First-principles data

compound & symmetry & case & measured & method & theoretical band gap [eV] \\
\hline
MoOBr2 (molybdenum oxydibromide) & C2/m & P = 6 GPa & - & HSE06 & 0.00 \\
Ta3Ru3Pd2 & Pmmm & -2.25% biaxial strain in the (100) plane, other dimensions held & - & PBEsol & 0.00 \\
FePt3Zn2 & P4/mmm & - & - & HSE12s & 0.00 \\
Zr3CuN & Cmcm & - & - & HSE06 & 0.00 \\
C3H8ClNO4 & P2_1/c & P = 3 GPa & - & r²SCAN+D3(BJ) & 7.12 \\
Rb2MnF6 (rubidium hexafluoromanganate(IV)) & P6_3mc & FM state & - & GW (G0W0 from HSE06) & 8.30 \\
WSe2 (tungsten diselenide) & P-6m2 & P = 4 GPa & WSe2 (P-6m2): optical gap = 1.66 eV (film, 1 layer, 300 K, micro-photoluminescence) & evGW@r²SCAN & 1.67 \\
Ca3Au2Zn2Sb4 & P-3m1 & -1.2% equibiaxial strain in (0001) & - & optB88-vdW & 0.00 \\
LaBi (lanthanum bismuthide) & P4/mmm & fixed LaSb cell & unstrained LaBi (NaCl type, Fm-3m): band gap = 0 eV (a metal, no gap) & HSE06 & 0.00 \\
Pd5Au & Cmmm & - & - & mBEEF & 0.00 \\
Na2CdMnCl6 & R3 & - & - & HSE06 & 3.99 \\
C3Te2 & Cmce & P = 2 GPa & - & HSE06+D3(BJ) & 0.00 \\